Simulation summary

Li2ZnF4 [C2/m, monoclinic] | rev-vdW-DF2 | calculated density: 3.15 g cm⁻³ | decomposition energy (negative if stable): 18 meV/atom
PrBr3 [P6_3/m, hexagonal] | PBEsol | constant-volume pressure rise per kelvin at room temperature from DFT-PBEsol: 1.82 MPa/K | isentropic temperature-pressure coefficient (PBEsol, 300 K): 12.8 K/GPa
BaAuH [R-3m, rhombohedral] | r2SCAN | net magnetic moment μ: 0.00 Bohr magnetons per atom
Ag2Nb4O11 [Cmm2, orthorhombic] | HSE06 | atomic volume: 13.1 Å3/atom [lab value: Ag2Nb4O11 (Cc): volume 12.12 Å³/atom (diffraction)]